RuPtAgGa [F-43m, no. 216] was studied in r2SCAN, where its incompressibility equals 199 GPa.
Within PBEsol, CaGaGeH [P3m1, no. 156] is found to have an incompressibility of 56 GPa.
As measured, SbCuS2 (Pnma) has a bulk modulus of 49 GPa (single crystal, synchrotron single-crystal XRD in neon). Within PBE, SbCuS2 [P3m1, no. 156] is found to have an incompressibility of 68 GPa.
As measured, Mo (Im-3m) has a bulk modulus of 272.5 GPa (300 K). Within PBEsol, Mo [Im-3m] is found to have an incompressibility of 280 GPa.
When Lu (P63/mmc) is measured, the bulk modulus is 47.4 GPa (298 K). Lu [P63/mmc, no. 194] was studied in PBEsol, where its incompressibility equals 51 GPa.
In the lab, KMgF3 (Pm-3m) shows a bulk modulus of 75.1 GPa (adiabatic). perovskite KMgF3 [Pm-3m] was studied in PET-OMAD-S (machine-learned potential), where its incompressibility equals 72 GPa.
RbLaS2 [R-3m, no. 166] was studied in PBEsol, where its incompressibility equals 41 GPa.
Within PBEsol, BaLi5 [P6/mmm, no. 191] is found to have an incompressibility of 12 GPa.
Within PBEsol, Zn3CdSe4 [P-43m] is found to have an incompressibility of 62 GPa.
When BeSe (F-43m) is measured, the bulk modulus is 92.2 GPa (zinc blende (B3), powder, 300 K). zinc-blende BeSe was studied in PET-OMAD-S (machine-learned potential), where its incompressibility equals 76 GPa.
Within PBEsol, SrPbF4 [P4/mmm, no. 123] is found to have an incompressibility of 75 GPa.
SrPb [Cmcm] was studied in PBEsol, where its incompressibility equals 31 GPa.